[PBE] tetragonal Sr2ZrPbO6 (strontium zirconium lead oxide) (P4/mmm) (remark: doubtful): hole effective mass (harmonic mean over directions) = 1.047 mₑ
[PBE] monoclinic HfSiC2 (Cm), at the lattice parameters of TiSiC2 (remark: doubtful): electronic density of states near the Fermi level (within about 0.4 eV) = 0.057 states/eV per atom
[PBE] LiCuAg6O4 (C2), +2% biaxial strain in the (010) plane: energy relative to the unstrained structure = 2.635 meV atom⁻¹, mean biaxial stress (tension positive) = 1.482 GPa
[vdW-DF-cx] pyrite-type SnO2 (Pa-3), at 8 GPa: computed bandgap energy = 0.94 eV; vs measured: SnO2 (tetragonal) at ambient pressure: band gap = 3.6 eV (bulk value)
[rSCAN] face-centered cubic gold: mean atomic volume = 17.5 A^3/atom; vs measured: volume = 16.88 Å³/atom (293 K, diffraction)
[PBEsol] hexagonal Rb4CuPBr3 (P-6m2): electronic density of states near the Fermi level (within about 0.2 eV) = 0.228 states/eV per atom, largest single-site spin moment (m_max) = 0.021 μB
[optB88-vdW] tetragonal CsTlNb2O7 (cesium thallium niobium oxide) (P4/mmm): electronic density of states near the Fermi level (within about 0.4 eV) = 0.281 states/eV per atom
[PET-OMAD-S (machine-learned potential)] Ta2O5 (Cmmm), -2% biaxial strain in the (100) plane: mean atomic volume = 13.4 A^3/atom; vs measured: unstrained Ta2O5 (Pmmm): volume = 12.73 Å³/atom (diffraction)
[r²SCAN] monoclinic SnSi5C6 (C2), pressurized to 15 GPa: mean atomic volume = 10.5 A^3/atom
[PBE+D3(BJ)] monoclinic Al6P3As2Sb (C2): effective mass of electrons = 0.28 mₑ
[PBEsol] trigonal Ga2AlP2As (P3m1), -3.6% equibiaxial strain in (0001), other strain components zero: computed bandgap energy = 0.89 eV
[PBEsol] Co3NiIn2 (Amm2): lattice parameter a = 3.909 Å, b-axis lattice constant = 3.451 Å, unit-cell edge length c = 11.94 Å, volumetric mass density = 9.593 g/cm^3, average distance from each atom to its closest neighbor = 2.516 Å
[PBEsol] orthorhombic Ni2Pt3PdSi3 (nickel platinum palladium silicide) (Amm2): E_form = -0.63 eV/atom
[LDA] Mn2NiAuSb2 (R3m), at 2 GPa: magnetic moment = 1.46 μB/atom
[PET-OMAD-S (machine-learned potential)] trigonal Ta2Zr3MoC6 (tantalum zirconium molybdenum carbide) (P3m1): E_form = -0.73 eV/atom
[PBEsol] orthorhombic InAlPSb (Pmm2), [010], [100] shear strain component = +1.5%: computed bandgap energy = 0.16 eV
[WC] Ni3Pt2Mn (P4/mmm) (remark: doubtful: it includes the strain energy of another functional's geometry): E_form = -0.06 eV/atom
[PBE0@PBE] In5GaSe6 (indium gallium selenide), two-dimensional (2D) nanosheet, under an in-plane biaxial strain of +1.5%: computed min. direct gap = 2.648 eV
[LDA] hexagonal lanthanum chloride, -0.8% (0001) biaxial strain: energy relative to the unstrained structure = 0.502 meV atom⁻¹, mean biaxial stress (tension positive) = -0.397 GPa
[rSCAN] orthorhombic BaCuF4 (barium copper fluoride) (Cmc21): largest single-site spin moment (m_max) = 0.779 μB
[LDA] zinc-blende GaP (F-43m), -1% uniaxial strain along [110]: computed min. direct gap = 2.008 eV; vs measured: unstrained GaP (zincblende, F-43m): smallest direct gap = 2.78 eV (300 K)
[PBEsol] trigonal PtReSe4 (platinum rhenium selenide) (P3m1): magnetic moment = 0.15 μB/atom
[r²SCAN] cubic MnFeCr4S8 (manganese iron chromium sulfide) (F-43m) (remark: not the ground state): magnetic moment = 1.50 μB/atom
[PBE] monoclinic Ge3SiO8 (C2/m): mean atomic volume = 9.3 A^3/atom
[PBEsol] Ge3Si5 (P3m1), +3.38% shear strain between [1-100] and [0001]: energy relative to the unstrained structure = 3.340 meV atom⁻¹, shear stress = 1.497 GPa
[PBE] tetragonal SnSi4C5 (I-4): computed min. direct gap = 2.170 eV
[PBE] trigonal Cs4Au6S5 (cesium gold sulfide) (P31m): computed min. direct gap = 2.351 eV
[PBEsol] YFeO3 (Pm-3m): magnetic moment = 0.53 μB/atom
[MACE-MPA-0 (machine-learned potential)] trigonal zinc silicon nitride (P3m1): Hill-averaged shear modulus GH = 87.14 GPa, Young's modulus (Voigt–Reuss–Hill average) = 222.3 GPa, C11 = 289.2 GPa, C12 = 105.1 GPa, C13 = 76.14 GPa, C33 = 401.5 GPa
[r²SCAN] cubic aluminum antimonide (F-43m): bulk modulus K = 56 GPa; vs measured: bulk modulus = 57 GPa (zincblende, EDXD)
[PBE] orthorhombic BaAu2ZrSe4 (barium gold zirconium selenide) (Imm2): mean atomic volume = 31.8 A^3/atom
[r²SCAN] cubic Ga4As3P (P-43m): bulk modulus K = 76 GPa